Cu (Fm-3m), pressure: 12 GPa by GGA-PBEsol -> density of states within about 0.2 eV of the Fermi level 0.287 states/eV per atom, mean Fermi velocity 11.06 10⁵ m/s, Drude plasma energy (mean over directions) 9.348 eV, resistivity times mean free path, ρλ (mean over directions) 6.258 10⁻¹⁶ Ω m²; vs expt.: Cu (Fm-3m) at ambient pressure: plasma energy = 8.8 eV (Drude fit to optical data)
LaPt5 (P6/mmm) by WC+SOC -> density of states within about 0.2 eV of the Fermi level 0.696 states/eV per atom
Lu (P63/mmc) by GGA-PBEsol -> density of states within about 0.2 eV of the Fermi level 1.627 states/eV per atom, mean Fermi velocity 3.120 10⁵ m/s, Drude plasma energy (mean over directions) 4.406 eV, Drude plasma energy (in the basal plane) 3.727 eV, Drude plasma energy (along c) 5.520 eV, resistivity times mean free path, ρλ (mean over directions) 9.366 10⁻¹⁶ Ω m²
α-NiS (P63/mmc) by GGA-PBEsol -> density of states within about 0.2 eV of the Fermi level 0.613 states/eV per atom, shear modulus (Hill average) 22.78 GPa, Young's modulus (Hill average) 65.26 GPa, elastic constant C11 207.9 GPa, elastic constant C12 157.3 GPa, elastic constant C13 116.8 GPa